DFT (r2SCAN) run on (103) LaRu2Sn2 surface in P4/nmm, tetragonal finished: work function Φ = 4.07 eV
r2SCAN+U run on AgPb2Zn2GaW2O12 in Pm, monoclinic finished: total magnetic moment per atom = 0.00 μB per atom
DFT (r2SCAN) run on B4As3P in Pmn21 finished: E_form = -0.18 eV atom⁻¹
r2SCAN+rVV10 run on RbGe in P-43n, cubic finished: E_form = -0.28 eV atom⁻¹
r2SCANh run on AlRe3O12 in R3 finished: E_form = -1.90 eV atom⁻¹
DFT (r2SCAN) run on Ge4Te3Se in R3m, rhombohedral finished: EPC constant λ at an n-type doping level of 0.1 electrons/atom (r2SCAN) = 1.39, α²F-weighted log-average phonon energy from r2SCAN with 0.1 excess electrons per atom = 7.0 meV, r2SCAN superconducting transition temperature from anisotropic theory with 0.1 added electrons per atom = 9.6 K, r2SCAN superconducting transition temperature at a doping of 0.1 electrons per atom = 9.5 K
r2SCAN+U run on double perovskite Ca2CoTeO6 finished: bulk elastic modulus = 147 GPa
DFT (r2SCAN) run on D03 Fe3Be finished: largest site-resolved magnetic moment = 2.81 μ_B, μ_0M_s = 2.04 T, magnitude of the spin polarisation of the Fermi-level density of states = 49 %, ferromagnetic stabilization energy relative to the lowest competing magnetic order = 119.3 meV per magnetic atom
r2SCAN+U with independent particles and HSE06's gap, at long wavelengths run on beta-BiFeO3, gap: HSE06, wavelength: 496, thickness: 200 finished: independent-particle refractive index in the long-wavelength limit = 2.59, long-wavelength birefringence in the independent-particle approximation = 0.036; vs expt.: BiFeO3 (rhombohedral perovskite, R3c): refractive index = 2.6 (at 445 nm, 298 K, approximate peak value, sol-gel film on Si, trace Bi2Fe4O9, spectroscopic ellipsometry); BiFeO3 (R3c): size of the birefringence = 0.34 (at 550 nm, optically negative, 297 K, retardation measured on an oblique cut)
DFT (r2SCAN) run on (001) PrScO3 surface in Pnma, orthorhombic finished: specific surface energy = 1.46 J m-2
DFT (r2SCAN) run on (011) CaLa2Th(BO3)4 surface in P-1, triclinic finished: specific surface energy = 0.78 J m-2
DFT (r2SCAN) run on GaAlP2 in R3m, rhombohedral finished: total magnetic moment per atom = 0.00 μB per atom
DFT (r2SCAN) run on P2O5 in Fdd2 finished: E_form = -2.11 eV atom⁻¹; vs expt.: formation enthalpy = -3096 kJ/mol for P4O10 (orthorhombic, 298 K)
r2SCAN+rVV10 run on Sc2GeTe in R-3m, rhombohedral finished: total magnetic moment per atom = 0.00 μB per atom
r2SCAN+rVV10 run on NaMg2AlS4 in Pmn21, orthorhombic finished: calculated Eg^dir = 4.21 eV
DFT (r2SCAN) run on Gd2Be3W2O12 in I41/acd, tetragonal finished: E_form = -2.87 eV atom⁻¹